Computed values

crystal & space group & functional & heat of formation [eV/atom] & expt. \\
\hline
SrNiSn$_{3}$ & I4mm & PBEsol & -0.48 & - \\
ZnAlAsS & Pmn21 & r2SCAN+rVV10 & -0.79 & - \\
Cs$_{8}$MnAu$_{8}$I$_{15}$Br$_{8}$ & P1 & r2SCAN+rVV10 & -0.90 & - \\
Ti$_{2}$Cu & I4/mmm & r2SCAN+rVV10 & -0.12 & formation enthalpy = -24.6 kJ/mol (calorimetry) \\